First-principles data

With HSE06, we obtain for InGaP2 (space group P3m1) ((0001) biaxial strain, ε = +1.5%) a calculated bandgap energy of 1.31 eV. In the lab, InGaP2 (phase not stated) shows a band gap of 1.83 eV (p-type).
With PBEsol, we obtain for Mo2ZnN (space group P63/mmc) a calculated bandgap energy of 0.00 eV.
With SCAN0, we obtain for C28H12F4N4O2S2 (space group P-1) (at p = 1 GPa) a calculated bandgap energy of 1.50 eV.
With HSE06, we obtain for Mn4HgO5 (space group I4/m) a calculated bandgap energy of 0.00 eV.
Calculations on Mg4HgTe5 (space group R-3m) with BLYP yield a calculated bandgap energy of 0.00 eV.
Calculations on SnBe3S3Se (space group Pmm2) with HSE06 yield a calculated bandgap energy of 0.73 eV.
Calculations on Ti2Co3NiAl10 (space group Amm2) (uniaxial strain ε = -1.6% along [010]) with HSE06 yield a calculated bandgap energy of 0.00 eV.
Calculations on Pb3MgSe4 (space group I4/mmm) with HSE06 yield a calculated bandgap energy of 0.82 eV.
Calculations on Mg3Ga2O6 (space group R3m) with LAK yield a calculated bandgap energy of 3.46 eV.
With HSE12, we obtain for SrCaS2O8 (space group R-3) (uniaxial strain ε = -0.8% along [0001]) a calculated bandgap energy of 8.64 eV.
Calculations on YCuSTe (space group R-3m) with HSE06 yield a calculated bandgap energy of 1.91 eV.
Calculations on Ag2Ta2Se5S (space group Cm) (uniaxial strain ε = -2% along [010]) with PBEsol yield a calculated bandgap energy of 0.00 eV.
With HSE06, we obtain for Hf2Pt2Se7Te (space group P3m1) (remark: doubtful: so small a gap may close between the k-points) a calculated bandgap energy of 0.09 eV.
With HISS+SOC, we obtain for Cu6Ga (space group R-3m) a calculated bandgap energy of 0.00 eV.
Calculations on Cu2HgSnTe4 (space group Ama2) with M06-2X yield a calculated bandgap energy of 2.83 eV.
Calculations on Ni2BiSbAs2 (space group P21) with PBEsol yield a calculated bandgap energy of 0.00 eV.
With PBEsol+U+SOC, we obtain for SrCoZn3 (space group Pm-3m) (at p = 15 GPa) a calculated bandgap energy of 0.00 eV.
With HSE06+D3, we obtain for Hf4SnS3Se7 (space group P3m1) (uniaxial strain ε = -0.8% along [1-100]) a calculated bandgap energy of 0.88 eV.
Calculations on 9R-ZnS (space group R3m) with HISS yield a calculated bandgap energy of 3.97 eV. Experiment gives ZnS (β, F-43m) a band gap of 3.54 eV (300 K).
With WC, we obtain for Ti8Fe6IrPt (space group I4/mmm) a calculated bandgap energy of 0.00 eV.
With GW (G₀W₀@r2SCAN), we obtain for CuAgSbO3 (space group Pc) (keeping the CuAgBiO3 lattice) a calculated bandgap energy of 1.78 eV.
Calculations on C2Cl4N3P (space group Cmcm) (uniaxial strain ε = -3% along [001]) with DD-r2SCANH yield a calculated bandgap energy of 6.86 eV.
Calculations on C2HgN2 (space group I-42d) with HSE06+D3 yield a calculated bandgap energy of 6.26 eV.
With HSE06+D3, we obtain for C18Br2F10N2S2 (space group P21/c) (at p = 4 GPa) a calculated bandgap energy of 2.76 eV.
With HSE06, we obtain for Ge2Bi2S2Te3 (space group R3m) ((0001) biaxial strain, ε = -1.6%) a calculated bandgap energy of 0.63 eV.
With r2SCAN, we obtain for PdPt5 (space group C2/m) (uniaxial strain ε = -1.5% along [010]) a calculated bandgap energy of 0.00 eV.
Calculations on TiSiO4 (space group I41/a) (uniaxial strain ε = +1.5% along [110]) with GW (G₀W₀@r2SCAN) yield a calculated bandgap energy of 4.09 eV.
With revM11, we obtain for InGaAl4Bi2Sb4 (space group Cm) a calculated bandgap energy of 4.43 eV.
With HSE06, we obtain for Al2Bi2Se5 (space group P-3m1) (keeping the In2Bi2Se5 lattice) a calculated bandgap energy of 0.00 eV.
With HSE06, we obtain for AgZrPO5 (space group C2/c) a calculated bandgap energy of 4.70 eV.
Calculations on Cs2CrBr6 (space group Fm-3m) (+2% uniaxial strain along [110]) with r2SCAN yield a calculated bandgap energy of 0.00 eV.
With HSE06, we obtain for Ca3WO6 (space group P21/c) (at 4.5 GPa) a calculated bandgap energy of 4.77 eV. Experiment gives Ca3WO6 (P21/c) at ambient pressure a band gap of 3.6 eV (powder, diffuse reflectance).